Computed values

Formula	Space group	Case	measured	Functional	Remark	Result
NaIn3	Pm-3m	-	-	PBEsol	-	volumetric mass density 6.168 g/cm^3; mean nearest-neighbor separation 3.270 Å; a-axis lattice constant 4.625 Å; mean distance between the indium site and the 12 closest atoms 3.270 Å
BiSb3Se3Te3	-	sheet	-	HSE06@PBE	-	E_vac − E_CBM 4.5 eV
MgO	-	two-dimensional (2D) nanosheet	-	PBEsol	-	E_vac − E_CBM 1.7 eV
SiC	P3m1	-	SiC (3-layer polytype, F-43m): highest zone-centre phonon 795 cm⁻¹ (Raman)	GFN1-xTB (tight binding)	without LO-TO splitting	highest-frequency Γ mode without LO–TO splitting 830 cm⁻¹